Within PBEsol, MnCoNi2 (F-43m) is found to have a net magnetization of 1.38 μB per atom.
VTiCN (R3m) (uniaxially strained by -1% along [0001]) was studied in PET-OMAD-S (machine-learned potential), where its mean atomic volume equals 9.0 A^3/atom.
Sn2GeSi3N8 (Pm) was studied in HSE06@PBE, where its theoretical E_gap equals 3.39 eV.
Within GLLB-SC, ScCu2InO4 (C2/m) (-2% biaxial strain in the (001) plane) is found to have an effective mass of electrons of 0.53 m₀.
Cr2GeO4F2 (Pnma) was studied in HSEsol (remark: not the ground state), where its largest atomic spin magnetic moment equals 2.416 μ_B.
Within r2SCAN+D4, MgS (P63mc) (-3% biaxial strain in the (0001) plane) is found to have an effective mass of electrons of 0.28 m₀.
Within PBE+D3(BJ), CaMgCl4 (C2/m) is found to have a B_0 of 19 GPa.
Experiment gives In (phase not stated) a band gap of 0 eV (a metal, no gap). In (indium) (R-3m) was studied in PBEsol+SOC, where its theoretical E_gap equals 0.00 eV.
Within r2SCAN, Cu2CdSnO4 (P312) (+3% (10-10) biaxial strain) is found to have a near-Fermi-level density of states (DOS, window half-width ≈ 0.4 eV) of 0.154 states/eV per atom.
A two-dimensional crystal of HfZrSe10 was studied in vdW-DF-cx, where its E_vac − E_F equals 5.05 eV.
BaAlPO3F2 (P-62c) (at the lattice parameters of BaAlBO3F2) was studied in PBEsol, where its avg. NN distance r_NN equals 1.856 Å and its mean bond length between the P site and its 3 nearest neighbours equals 1.674 Å.
Within optB88-vdW, NaScHf2O6 (I-42m) (under 8 GPa pressure) is found to have a theoretical E_gap of 3.23 eV.
Measurements on NbFe6Ge6 (P6/mmm) find a volume of 13.40 Å³/atom (diffraction). NbFe6Ge6 (P6/mmm) was studied in PBE, where its mean atomic volume equals 13.6 A^3/atom.
CoCuAl2 (Fm-3m) was studied in LDA (VWN), where its near-Fermi-level density of states (DOS, window half-width ≈ 0.2 eV) equals 0.526 states/eV per atom and its Fermi-surface average of v_F equals 5.512 10⁵ m/s.
Within PBE, NiGa4 (I4/mmm) is found to have a near-Fermi-level density of states (DOS, window half-width ≈ 0.4 eV) of 0.438 states/eV per atom.
Within PBE+D3(BJ), NaInI4 (sodium tetraiodoindate) (P3m1) (remark: without LO-TO splitting) is found to have a maximum zone-center phonon frequency (no LO-TO splitting) of 157 cm⁻¹.